Computed values

| Crystal | Symmetry | Functional | Result | measured |
|---|---|---|---|---|
| DyTiO3Cl | C2/m, monoclinic | HSE06 | electronic permittivity 4.00; lowest optical vibration at Γ 86 cm⁻¹; highest vibration at Γ, with the longitudinal shift 829 cm⁻¹ | - |
| K2Sb4O11 | C2/m, monoclinic | r2SCANh | electronic permittivity 2.96; lowest optical vibration at Γ 22 cm⁻¹; highest vibration at Γ, with the longitudinal shift 872 cm⁻¹ | - |
| K2W(O2)4 | R-3c, rhombohedral | r2SCANh | electronic permittivity 2.53; lowest optical vibration at Γ 27 cm⁻¹; highest vibration at Γ, with the longitudinal shift 959 cm⁻¹ | - |
| LaSbS3 | P2_1/c, monoclinic | r²SCAN | electronic permittivity 7.05 | - |
| Cu2CdGeSe2S2 | Pmn2_1, orthorhombic | r²SCAN | electronic permittivity 9.24; lowest optical vibration 44 cm⁻¹; highest vibration at Γ, with the longitudinal shift 364 cm⁻¹; largest principal refractive index 3.12; mean Born charge of Ge 2.67 e | - |
| CaPrCrO4 | Cmc21 | HSE06, on the structure from r2SCAN+U | electronic permittivity 4.34 | - |
| zircon-type tantalum orthoborate | - | PBE0 | electronic permittivity 4.41; lowest optical vibration at Γ 169 cm⁻¹; highest vibration at Γ, with the longitudinal shift 1197 cm⁻¹ | - |
| Y3AlO6 | Cmc2_1, orthorhombic | HSE06 | electronic permittivity 3.52; lowest optical vibration at Γ 101 cm⁻¹; highest vibration at Γ, with the longitudinal shift 804 cm⁻¹ | - |
| beta-lithium metagallate | - | r²SCAN | electronic permittivity 3.11; lowest optical vibration at Γ 127 cm⁻¹; highest vibration at Γ, with the longitudinal shift 777 cm⁻¹ | electronic permittivity 2.93 (along b, by spectroscopic ellipsometry) |
| tetragonal lanthanum orthovanadate | I4_1/amd, tetragonal | HSE06 | electronic permittivity 3.68; lowest optical vibration at Γ 98 cm⁻¹; highest vibration at Γ, with the longitudinal shift 966 cm⁻¹ | - |
| Pb3Mg3(TeO6)(PO4)2 | P321 | r2SCANh | electronic permittivity 3.31; lowest optical vibration at Γ 31 cm⁻¹; highest vibration at Γ, with the longitudinal shift 1123 cm⁻¹ | - |
| rock-salt calcia | Fm-3m, cubic | r2SCAN0 | electronic permittivity 3.21; lowest optical vibration at Γ 296 cm⁻¹; highest vibration at Γ, with the longitudinal shift 587 cm⁻¹ | electronic permittivity 3.28 (square of refractive index, labelled sodium D line) |